DFT results

[HSE06 hybrid DFT] rhombohedral Sr4N2IBr (R-3m): calculated bandgap = 2.80 eV
[r2SCAN meta-GGA] orthorhombic Fe2NiB(001) (Pnma): specific surface energy = 2.45 J m⁻²
[r2SCAN meta-GGA] monoclinic AsSe2(001) (C2): specific surface energy = 0.05 J m⁻²
[r2SCAN meta-GGA] G-phase Cr6Ni16Si7: formation energy per atom = -0.42 eV atom⁻¹
[r2SCAN meta-GGA] CaFe2O4-type SrY2O4: G-modulus = 68 GPa, Young's modulus E = 173 GPa [measured: shear modulus = 64 GPa (polycrystal, 99% dense, ultrasonic pulse-echo), Young's modulus = 162 GPa (orthorhombic)]
[the relaxation of a second structure type (r2SCAN+rVV10)] tetragonal HgBeTe2 (I-42d): DFT band gap change on transformation to the α-NaFeO2-type structure = -1.45 eV, ΔV/V_0 (original phase → α-NaFeO2 type) = -15.8 %
[r2SCAN+DMFT at 600 K, paramagnetic] triclinic V2Si2O7 (P-1), double counting: following, kelvin: 600: DMFT spectral gap in the paramagnetic state = 2.23 eV, maximum persistent local magnetic moment along one axis in the paramagnetic state (DMFT) = 1.98 Bohr magnetons, largest instantaneous local magnetic moment along one axis from DMFT = 2.14 Bohr magnetons
[r2SCAN, for its lowest face] zircon-type HfSiO4: γ_s = 1.16 J m⁻², surface ionization energy = 7.79 eV